DFT-LDA gives Cd2Al [Immm] an average volume per atom of 19.1 Å^3/atom.
SevenNet-0 (machine-learned potential) gives Sc2InN [R-3m] an average volume per atom of 17.3 Å^3/atom.
WC gives CoFeAs [F-43m] an average volume per atom of 13.0 Å^3/atom.
PET-OMat-S (machine-learned potential) gives manganese monoboride (MnB) [I41/amd] an average volume per atom of 8.3 Å^3/atom. Measurements on MnB (Pnma) find a volume of 8.58 Å³/atom (diffraction).
DFT (PBEsol) gives As3N5 [C2/c] (at 5 gigapascals) an average volume per atom of 14.5 Å^3/atom.
DFT-LDA gives NiAs-type IrSn [P63/mmc] (-1.5% biaxial strain in the (11-20) plane) an average volume per atom of 18.9 Å^3/atom. Experimentally, unstrained IrSn (P63/mmc) has a volume of 19.05 Å³/atom (diffraction).
DFT-LDA predicts that SO2 [P42/mnm] has an average volume per atom of 9.9 Å^3/atom. Measurements on SO2 (Aea2) find a volume of 18.45 Å³/atom (143 K, diffraction).
r2SCAN+D3(BJ) gives C4H12Cl6O4Ta2 [P-1] an average volume per atom of 13.3 Å^3/atom.